Computed values

Ti<sub>2</sub>Nb<sub>2</sub>VN<sub>5</sub> (No. 107) / RPBE (remark: doubtful: it includes the strain energy of another functional's geometry) / formation energy: -1.09 eV per atom
Ga<sub>5</sub>AlN<sub>6</sub> (No. 157) / GGA-PBEsol / formation energy: -0.76 eV per atom
W2MoSe9 (Cmmm) / GGA-PBE / formation energy: 0.15 eV per atom
Au<sub>4</sub>Ge<sub>3</sub> (No. 166) / PBE+D3 (remark: doubtful: it relaxed to a cell whose proportions differ from the given one's by over 8%) / formation energy: 0.10 eV per atom
InAuSb<sub>2</sub> (No. 156) / LDA (remark: doubtful: it includes the strain energy of another functional's geometry) / formation energy: 0.10 eV per atom
Ge<sub>5</sub>S<sub>2</sub>Se<sub>3</sub> (No. 166) / GGA-PBE / formation energy: -0.20 eV per atom
ZrMoN2 (P3m1) / GGA-PBEsol / formation energy: -1.03 eV per atom
SnGe4 (R3m) / MACE-MPA-0 (machine-learned potential) / formation energy: 0.04 eV per atom
Al<sub>3</sub>B<sub>5</sub>As<sub>8</sub> (No. 8) / PET-MAD-S 1.6 (machine-learned potential) / formation energy: -0.01 eV per atom
GdPt<sub>2</sub>P<sub>2</sub> (No. 129) / PBE+U / formation energy: -0.94 eV per atom
Ag<sub>9</sub>In<sub>2</sub>Sb (No. 10) / GGA-PBEsol / formation energy: -0.03 eV per atom
NiCu<sub>3</sub> (No. 139) / GGA-PBEsol / formation energy: 0.01 eV per atom
B2 SiRu / optB88-vdW / formation energy: -0.48 eV per atom; vs observed: SiRu (phase not stated): formation enthalpy -67 kJ/mol (298 K)
CoPd3GeSi3 (Pm) / LDA / formation energy: -0.56 eV per atom
HfNbO4 (R-3m) / GGA-PBE / formation energy: -2.88 eV per atom
Mo<sub>3</sub>NbSe<sub>8</sub> (No. 25) / SCAN (remark: doubtful: it includes the strain energy of another functional's geometry) / formation energy: -0.72 eV per atom
NbWGeSi<sub>3</sub> (No. 38) / PET-OMAD-S (machine-learned potential) / formation energy: -0.42 eV per atom
BiAs<sub>3</sub>Se<sub>2</sub>Te<sub>4</sub> (No. 44) / SCAN (remark: doubtful: it includes the strain energy of another functional's geometry) / formation energy: 0.09 eV per atom
Ni<sub>2</sub>LiAg<sub>3</sub>H<sub>4</sub> (No. 38) / GGA-PBE (remark: doubtful: it includes the strain energy of another functional's geometry) / formation energy: 0.11 eV per atom
Sc<sub>5</sub>Al<sub>3</sub>N<sub>8</sub> (No. 6), ordering with Pm symmetry, 33% of pairs unlike / MACE-MPA-0 (machine-learned potential) / formation energy: -1.62 eV per atom
WS2, sheet / r²SCAN (remark: doubtful: it includes the strain energy of another functional's geometry) / formation energy: -0.72 eV per atom
Mg10TlGa (C2) / r²SCAN / formation energy: -0.02 eV per atom
Tl<sub>2</sub>PbSnIBr<sub>5</sub> (No. 47) / vdW-DF-C09 (remark: doubtful: it includes the strain energy of another functional's geometry) / formation energy: -1.00 eV per atom
MgAl2O4 (Pnma) / GGA-PBE / formation energy: -2.85 eV per atom; vs observed: MgAl2O4 (Fd-3m): formation enthalpy -2299 kJ/mol (298 K, NIST-JANAF thermochemical tables)
Pd<sub>2</sub>RuNiGe<sub>2</sub> (No. 187) / GGA-PBE (remark: doubtful: it includes the strain energy of another functional's geometry) / formation energy: -0.22 eV per atom
AuAl (R-3m) / PBE+D4 (remark: doubtful: it includes the strain energy of another functional's geometry) / formation energy: -0.27 eV per atom; vs observed: AuAl (phase not stated): formation enthalpy -77.4 kJ/mol (assumed ordered)
ZrVSe<sub>4</sub> (No. 7) / MACE-MPA-0 (machine-learned potential) / formation energy: -0.82 eV per atom
Cu<sub>2</sub>SnMoS<sub>6</sub> (No. 146) / r²SCAN (remark: doubtful: it includes the strain energy of another functional's geometry) / formation energy: -0.39 eV per atom
Hf3Nb2Se10 (I4/mmm) / LDA (remark: doubtful: it includes the strain energy of another functional's geometry) / formation energy: -0.71 eV per atom
In<sub>3</sub>GaSe<sub>3</sub>S (No. 156) / PET-OMAD-S+D3(BJ) (machine-learned potential) / formation energy: -0.47 eV per atom
LiC (P63/mmc) / PET-OMat-S (machine-learned potential) / formation energy: 2.00 eV per atom; vs observed: Li2C2 (orthorhombic, Immm): formation enthalpy -14.2 kcal/mol
PdPtGeSi (Pmn21) / GGA-PBEsol (remark: doubtful: it includes the strain energy of another functional's geometry) / formation energy: -0.59 eV per atom